Simulation summary

| Compound | Symmetry | Case | Theory | Remark | Result | lab value |
|---|---|---|---|---|---|---|
| TaTiAl6 | Cmmm | - | RPBE | - | volume 16 Å³ per atom | - |
| CaF2 | Fm-3m, no. 225 | - | PET-OMat-S (machine-learned potential) | without LO-TO splitting | top optical phonon 306 cm⁻¹ | highest zone-centre phonon = 323 cm⁻¹ (fluorite, single crystal, 300 K, Raman spectroscopy) |
| InP | - | -2.4% [110] uniaxial strain | PBE+D3 | - | mean electron mass 0.05 electron masses | unstrained InP (F-43m): electron mass = 0.077 m_e (conductivity) |
| 3C-SiC | F-43m | -2% uniaxial strain along [110] | hybrid DFT (HSE06) | - | calculated smallest direct gap 5.541 eV | unstrained SiC (cubic, F-43m): smallest direct gap = 6.0 eV (300 K) |